Simulation summary

Q: What does PBEsol give for ordered In₀.₅Ga₀.₅AlO₃ in Cm, no. 8?
A: The average volume per atom is 11 A^3/atom.

Q: What does rev-vdW-DF2 give for BP (boron monophosphide) in #194?
A: The average volume per atom is 16 A^3/atom.
As measured, BP (F-43m) has a volume of 11.68 Å³/atom (diffraction).

Task: estimate the AM05 result for Ga$_2$CS in #160.
Answer: average volume per atom 16 A^3/atom

Q: What does PBE give for Sc$_5$InN$_6$ in #12?
A: The average volume per atom is 12 A^3/atom.

Task: estimate the PBEsol result for GeSiCSn in #25.
Answer: average volume per atom 18 A^3/atom

Q: What does r²SCAN give for Cs2NaYF6 in Fm-3m?
A: The average volume per atom is 18 A^3/atom.

Q: What does PBEsol give for Sr$_2$FeTaO$_6$ in #123?
A: The average volume per atom is 12 A^3/atom.
In the lab, Sr2FeTaO6 (P21/c) shows a volume of 12.57 Å³/atom (diffraction).

Task: estimate the LDA result for HgCdSTe in #160 (at 2 GPa).
Answer: average volume per atom 28 A^3/atom

Q: What does PET-OMAD-S (machine-learned potential) give for Ta$_2$O$_5$ (ditantalum pentoxide) in #65 (-2% uniaxial strain along [010])?
A: The average volume per atom is 14 A^3/atom.
Experimentally, unstrained Ta2O5 (Pmmm) has a volume of 12.73 Å³/atom (diffraction).

Task: estimate the PBE result for ordered Sn$_{0.25}$Ge$_{0.75}$S in #65.
Answer: average volume per atom 21 A^3/atom

Q: What does SevenNet-0+D3(BJ) (machine-learned potential) give for ordered GaAs$_{0.25}$Sb$_{0.75}$ in #38 (+0.5% uniaxial strain along [010])?
A: The average volume per atom is 27 A^3/atom.

Task: estimate the r²SCAN result for IrPtNiAl$_3$ in #99.
Answer: average volume per atom 13 A^3/atom

Task: estimate the r²SCAN result for Sn$_3$Se$_2$Te in #164.
Answer: average volume per atom 29 A^3/atom

Q: What does PBEsol give for Sr$_2$HfSnO$_6$ in #123 (at 5 GPa)?
A: The average volume per atom is 13 A^3/atom.

Q: What does PBEsol give for ScGaO$_3$ in #155?
A: The average volume per atom is 11 A^3/atom.

Task: estimate the PET-MAD-S 1.6 (machine-learned potential) result for B$_3$NPAs in #156.
Answer: average volume per atom 10 A^3/atom